We ran DFT-r2SCAN on orthorhombic Y3Ir [Pnma, orthorhombic] and found that its shear modulus is 20 GPa and its Young's modulus is 55 GPa. We ran DFT-r2SCAN on PdPt3 [I4/mmm] and found that its B_0 is 241 GPa. We ran PBEsol+DMFT at 600 K with a fixed double counting, paramagnetic on monoclinic CoO2 [C2/m, monoclinic] (double counting: fixed, bands: pbesol, kelvin: 600) and found that its paramagnetic DMFT band gap is 0.0 eV, its DMFT quasiparticle mass enhancement m*/m_b is 1.74, its coefficient of the T-linear electronic heat capacity per formula unit in DMFT is 18.1 mJ/(mol K²), its largest persistent on-site moment along one axis in the paramagnetic DMFT solution is 0.57 Bohr magnetons and its largest single-axis instantaneous local moment from dynamical mean-field theory is 1.54 Bohr magnetons. When orthorhombic CuSbTe [Pbcn, orthorhombic] is calculated with DFT-r2SCAN, the net magnetization is 0.00 Bohr magnetons per atom. When rhombohedral ZnInPS [R3m, rhombohedral] is calculated with AFQMC on cohesion (with the RPA's size correction), the AFQMC atomization energy per atom is 3.25 eV per atom and the relative correlation contribution to the cohesive energy is 43.1 %. We ran DFT-r2SCAN on orthorhombic Th2Si3 [Imm2, orthorhombic] and found that its volume per atom is 23.5 Å³/atom. When rhombohedral CsBO2 [R-3c, rhombohedral] is calculated with DFT-r2SCAN, the volume per atom is 18.9 Å³/atom. When CsBO2 (R-3c) is measured, the volume is 18.71 Å³/atom (diffraction). We ran r2SCAN+U on serrabrancaite (MnPO4·H2O) and found that its volume per atom is 9.9 Å³/atom. Experiment gives it a volume of 9.76 Å³/atom (diffraction). We ran r2SCAN+U on tetragonal V3O6(AsO4) [P-4, tetragonal] and found that its volume per atom is 12.3 Å³/atom. When triclinic CoC4H2O4·3H2O [P-1, triclinic] is calculated with r2SCAN+rVV10, the B_0 is 36 GPa. When hexagonal Ti5CuBi3 [P6_3/mcm, hexagonal] is calculated with PBEsol+DMFT at 600 K with a fixed double counting, paramagnetic, the paramagnetic DMFT band gap is 0.0 eV, the DMFT quasiparticle mass enhancement m*/m_b is 1.28, the coefficient of the T-linear electronic heat capacity per formula unit in DMFT is 15.6 mJ/(mol K²), the largest single-axis instantaneous local moment from dynamical mean-field theory is 1.72 Bohr magnetons and the largest persistent on-site moment along one axis in the paramagnetic DMFT solution is 0.20 Bohr magnetons. We ran DFT-r2SCAN on Ca5B4SeO14 [P4/mnc] and found that its volume per atom is 10.9 Å³/atom. We ran the RPA on a reaction (on r2SCAN's orbitals, with some energies from r2SCAN) on rhombohedral LiMgH3 [R3c, rhombohedral] (remark: from its rivals) and found that its average H2 desorption energy for complete release (RPA) is 1.14 eV per molecule. When the (211) surface of Ta4NiGa [P4/mcc] (no spin) is calculated with DFT-r2SCAN, the surface energy γ is 2.70 J/m². When orthorhombic Sr2PtB10 [Pbam, orthorhombic] is calculated with HSEsol, the calculated min. direct gap is 0.16 eV, the calculated E_g (with SOC) is 0.08 eV, the ρ is 5.66 g/cc and the energy relative to the most stable decomposition products is 46 meV per atom. We ran DFT-r2SCAN on monoclinic Pt6Si5(21-3) [P2_1/m, monoclinic] and found that its surface energy γ is 1.58 J/m². When CaRh3Sn2 [P6/mmm] is calculated with DFT-r2SCAN, the calculated VBM–CBM gap is 0.00 eV. When GaAl3N4 [Pm] is calculated with AFQMC on the volume (with the RPA's size correction and r2SCAN's curve), the V_AFQMC is 10.75 Å³/atom and the bulk modulus from auxiliary-field quantum Monte Carlo is 203 GPa. We ran r2SCAN with spin-orbit coupling, by independent particles and with the shift to HSE06's gap on rhombohedral BiAlO3 [R3c] (gap: HSE06, wavelength: 589, thickness: 500) and found that its spread in the absorption edge across light polarizations with SOC is 0.00 eV, its absorption coefficient at 589 nm with SOC is 0 per μm, its solar cell efficiency limit η_max at 500 nm absorber thickness including spin-orbit interaction is 0.8 %, its ε_∞ (IPA+SOC) is 5.64 and its Abbe number including spin–orbit coupling is 16.8. When hexagonal Sb2Si3O9 [P6_3/m, hexagonal] is calculated with DFT-HSE06, the calculated min. direct gap is 5.76 eV. We ran DFT-r2SCAN on Al2Ge2O7 [C2/c] and found that its volume per atom is 11.5 Å³/atom. Experimentally, it has a volume of 11.39 Å³/atom (diffraction). When tetragonal Al2GeTe [I-42d, tetragonal] is calculated with r2SCAN+rVV10, the enthalpy of formation is -0.25 eV per atom. When tetragonal Ga2SnTe [I-42d, tetragonal] is calculated with DFT-HSE06, the enthalpy of formation is -0.20 eV per atom. When monoclinic AgGa2Te3I [Cm, monoclinic] is calculated with DFT-r2SCAN, the shear modulus is 13 GPa and the Young's modulus is 33 GPa.